DFT results

| Crystal | Space group | System | Method | Remark | Result | experimental value |
|---|---|---|---|---|---|---|
| CsCl-type GdAg | Pm-3m | - | r2SCAN+rVV10 | - | volume 24 Å³ per atom | volume 24.37 Å³/atom (diffraction) |
| paraelectric NbLiO$_{3}$ | No. 167 | +1% biaxial strain in the (11-20) plane | GGA-PBE | - | strain normal to the (11-20) plane -0.582 % | - |
| Ge3BiGaTe6 | R3m | - | rev-vdW-DF2 | - | lattice constant a 4.195 Å; lattice constant c 62.42 Å; density 6.608 g/cm³; mean distance to the nearest neighbour 2.895 Å; shortest distance from Ge to its first shell of neighbours 2.823 Å; longest distance from Ge to its first shell of neighbours 3.180 Å | - |
| GeCo | No. 221 | - | SCAN | - | volume 12 Å³ per atom | - |
| CuAgIn$_{2}$ | No. 187 | - | GGA-PBE | - | volume 20 Å³ per atom | - |
| In$_{2}$BSb$_{3}$ | No. 44 | +2.4% uniaxial strain along [001], other dimensions held | r²SCAN | - | mean distance to the nearest neighbour 2.504 Å; shortest distance from B to its first shell of neighbours 2.302 Å; longest distance from B to its first shell of neighbours 2.478 Å | - |
| Ga$_{2}$PAs | No. 5 | on the lattice of In2PAs | PET-MAD-S 1.6 (machine-learned potential) | - | lowest optical phonon at the zone centre (negative if imaginary) 81.14 cm⁻¹ | - |
| Al$_{2}$GaIn$_{2}$P$_{5}$ | No. 160 | +3.6% uniaxial strain along [1-100] | r²SCAN | - | energy relative to the unstrained cell 10.33 meV/atom; uniaxial stress, positive in tension 4.108 GPa | - |
| CrMnBa$_{2}$O$_{6}$ | No. 123 | - | GGA-PBE | not the ground state | net moment 0.5 μB per atom | - |
| AlGaSb$_{2}$ | No. 8 | +2.25% shear strain between [100] and [010] | RPBE | - | hole mass (harmonic mean over directions) 0.088 m_e | - |
| Tl$_{2}$SbBi | No. 123 | +2% uniaxial strain along [001], other dimensions held | optB88-vdW | - | theoretical band gap 0.0 eV | - |
| InAg | No. 156 | +0.8% uniaxial strain along [0001] | GGA-PBEsol | doubtful | density of states within about 0.2 eV of the Fermi level 0.313 states/eV per atom | - |
| Zr2Ti3N5 | C2/m | +2% uniaxial strain along [001] | r²SCAN | - | density of states within about 0.2 eV of the Fermi level 0.404 states/eV per atom; energy relative to the unstrained cell 4.608 meV/atom; uniaxial stress, positive in tension 7.260 GPa | - |
| tetragonal HfO$_{2}$ | - | - | r²SCAN | - | volume 11 Å³ per atom | HfO2 (P21/c): volume 11.53 Å³/atom (diffraction) |
| CuAu-I ordered GaInAs$_{2}$ | - | +1.6% biaxial strain in the (001) plane | GGA-PBEsol | without LO-TO splitting | top optical phonon 232 cm⁻¹ | - |
| CsCl-type TiBe | - | - | GGA-PBEsol | - | density 3.854 g/cm³; mean distance to the nearest neighbour 2.516 Å; lattice constant a 2.905 Å; mean distance from the Ti site to its 8 nearest neighbours 2.516 Å | a = 2.94 Å (B2, CsCl type, metastable phase, approximate stoichiometry) |